Calculated properties

Formula  Symmetry  System  Functional  Remark  Result  experiment
orthorhombic LuInO₃  Cmc2₁, orthorhombic  -  DFT-r2SCAN  doubtful: it includes the strain energy of another functional's geometry  E_f -2.8 eV/atom  -
monoclinic HfMoZr₄N₆  Pm, monoclinic  +2.4% strain applied along the [001] axis  r2SCAN+rVV10  -  density of states N(E) averaged over approximately E_F ± 0.4 eV 0.314 states/eV per atom; ΔE vs. the undeformed cell 6.584 meV atom⁻¹; longitudinal stress in uniaxial tension (+) or compression (−) 7.656 GPa  -
hexagonal LaGa₂  P6/mmm, hexagonal  -  DFT-r2SCAN  -  atomic volume 24 A^3/atom  volume 23.71 Å³/atom (diffraction)
WTeO6  Cmmm  +1.6% biaxial strain in the (100) plane  DFT-PBEsol  doubtful  harmonic mean of the directional hole effective masses 1.696 mₑ  -
trigonal In₂Ga₂NAs₃  P3m1, trigonal  -  DFT (LDA)  -  density of states N(E) averaged over approximately E_F ± 0.2 eV 0.139 states/eV per atom  -
orthorhombic Mn₃NP  Cmcm, orthorhombic  ISPIN = 1  HSE12  -  atomic volume 10 A^3/atom  -
CaC2  I4/mmm  -  WC  -  harmonic mean of the directional hole effective masses 2.593 mₑ  -
monoclinic Lu₃ScGe₄  Cm, monoclinic  -  TASK  -  calculated VBM–CBM gap 0.0 eV  -
CdSnSeTe  -  two-dimensional crystal, strained +1% along both in-plane axes  DFT-PBEsol  doubtful  ionization potential (IP) 4.9 eV  -
hexagonal Ni₃AuIn₂  P6/mmm, hexagonal  -2.4% (0001) biaxial strain  DFT-r2SCAN  -  (0001) out-of-plane strain 1.633 %  -
rhombohedral Hg₄Zn₃Se₂Te₅  R3m, rhombohedral  shear strain of +3% between the [1-100] and [0001] directions  Stillinger-Weber (force field)  -  ΔE vs. the undeformed cell 1.392 meV atom⁻¹; σ_shear 0.503 GPa  -
orthorhombic Li₂BeSiTe₄  Ama2, orthorhombic  -  BEEF-vdW  doubtful: it includes the strain energy of another functional's geometry  ΔE relative to the I-4 configuration 129.1 meV atom⁻¹  -
Ag2Ge3  P63/mmc  -  PET-OMAD-S (machine-learned potential)  -  atomic volume 19 A^3/atom  -
BeSe2  Pnnm  at 4 GPa  DFT-HSE06  -  atomic volume 17 A^3/atom  -
triclinic C₁₇H₂₂B₁₀  P-1, triclinic  6 GPa  HSE06+D3(BJ)  -  calculated lowest direct band-gap energy E_dir 2.489 eV; harmonic mean of the directional hole effective masses 2.259 mₑ  -
tetragonal TaV₆  I4/mmm, tetragonal  -  DFT-r2SCAN  -  density of states N(E) averaged over approximately E_F ± 0.2 eV 1.563 states/eV per atom  -
orthorhombic Ga₂AlN₂As  Imm2, orthorhombic  -  rMS-RPBEl  doubtful: it includes the strain energy of another functional's geometry  E_f -0.2 eV/atom  -
orthorhombic Cs₄Au₂BiP  Amm2, orthorhombic  -  DFT-HSE06  -  calculated VBM–CBM gap 1.5 eV  -
trigonal PdAuAgSn₂  P3m1, trigonal  -  PET-OMat-S (machine-learned potential)  -  softest optical mode frequency at q = 0 (negative if unstable) 42.75 cm⁻¹  -
trigonal W₂TiS₂Se₄  P3m1, trigonal  -2.4% strain applied along the [11-20] axis  rev-vdW-DF2  -  density of states N(E) averaged over approximately E_F ± 0.2 eV 0.261 states/eV per atom; ΔE vs. the undeformed cell 6.392 meV atom⁻¹; longitudinal stress in uniaxial tension (+) or compression (−) -4.217 GPa  -
trigonal TiMo₃Se₂Te₆  P3m1, trigonal  -1% (0001) biaxial strain  r2SCAN+rVV10  -  (0001) out-of-plane strain 0.531 %  -
trigonal PbMn₂Cl₆  P-31m, trigonal  -2% strain applied along the [0001] axis  DFT-r2SCAN  -  magnetic moment 1.1 μB/atom  -
tetragonal MgSnTe₂  P4/nmm, tetragonal  -  DFT-r2SCAN  -  mass density 5.591 g/cm^3; average nearest-neighbor distance 2.984 angstrom; a-axis length 4.403 angstrom; lattice constant c 24.41 angstrom; mean bond length between the Te site and its 6 nearest neighbours 3.093 angstrom  -
rhombohedral GeC  R3m, rhombohedral  using the SiC cell parameters  DFT-HSE06  -  calculated lowest direct band-gap energy E_dir 4.490 eV  -